compound & symmetry & system & functional & remark & result & expt. \\
\hline
rock salt niobium(III) nitride & - & under 3 GPa pressure & PET-OMAD-S (machine-learned potential) & - & volume per atom 10.4 Å³ per atom & NbN (Fm-3m) at ambient pressure: volume = 10.57 Å³/atom (diffraction) \\
Mg$_2$SnTiO$_6$ & P4mm & - & PBEsol & doubtful: it includes the strain energy of another functional's geometry & formation energy -2.28 eV per atom & - \\
Ru2Pt & P63/mmc & - & PBEsol & - & ρ$_{calc}$ 15.78 g/cm3; average nearest-neighbor distance 2.610 angstrom; unit-cell parameter a 2.719 angstrom; c 13.06 angstrom; average Pt-site bond length (12 nearest neighbors) 2.733 angstrom & - \\
ordered Ge$_{1.5}$Sn$_{1.5}$N$_4$ & P$\bar{6}$ & -1.2% equibiaxial strain in (0001) & PBE & - & ε$_{zz}$ (z normal to the (0001) plane) 0.350 % & - \\